Calculated properties

formula, symmetry, case, method, remark, result, experiment
M-YTaO4, C2/c, -, MS1, -, calculated band gap 4.46 eV, band gap 5.0 eV (transmittance)
W2InScO8, P-3m1, -, MACE-MPA-0 (machine-learned potential), -, lowest optical phonon at the zone centre (negative if imaginary) -44.57 cm⁻¹, -
ZrMg3, P-6m2, -, HSE06, -, calculated band gap 0.00 eV, -
PbGe12Si3, P3m1, -, r²SCAN, -, density of states within about 0.4 eV of the Fermi level 0.107 states/eV per atom, -
MnTa, Pm-3m, -, vdW-DF3-opt2, -, volume 14.0 Å³ per atom, -
Bi3SbP4S4, P1, -, r2SCAN+D3(BJ), -, hole mass (harmonic mean over directions) 0.363 m_e; highest zone-centre vibration of the computed cell 464.7 cm⁻¹, -
FeCrV4, P4/mmm, +1% biaxial strain parallel to (001), PET-OMAD-S (machine-learned potential), -, lowest optical phonon at the zone centre (negative if imaginary) 110.1 cm⁻¹, -
AgIn3, P4/mmm, -, PBEsol, doubtful, density of states within about 0.2 eV of the Fermi level 0.350 states/eV per atom, -
Pd3LiNaO4, Imm2, -, MACE-MPA-0 (machine-learned potential), -, volume 12.2 Å³ per atom, -
ZnCu2Au, I-4m2, -, LAK, -, density of states within about 0.2 eV of the Fermi level 0.281 states/eV per atom; mean Fermi velocity 12.02 10⁵ m/s, -
AuNbTiTa, P4mm, -, PBEsol, -, volume 17.0 Å³ per atom, -
Ge2ZrTiO8, Cmm2, -, HSE06, -, density 5.487 g/cm³; mean distance to the nearest neighbour 1.911 Å; lattice constant a 6.382 Å; lattice constant b 6.494 Å; lattice constant c 6.023 Å; mean distance from the Ge site to its 6 nearest neighbours 1.907 Å, -
Al2SrS4, I422, -, HSE06, -, volume 23.7 Å³ per atom, -
In5Ga2P3Bi4, R3m, -, HSE06, -, density of states within about 0.4 eV of the Fermi level 0.116 states/eV per atom, -
Al3SbTe2, C2/m, -, HISS, -, density of states within about 0.4 eV of the Fermi level 0.239 states/eV per atom, -
Te3SeO8, C2, under 2 GPa pressure, PET-MAD-S 1.6 (machine-learned potential), -, lowest optical phonon at the zone centre (negative if imaginary) 66.93 cm⁻¹, -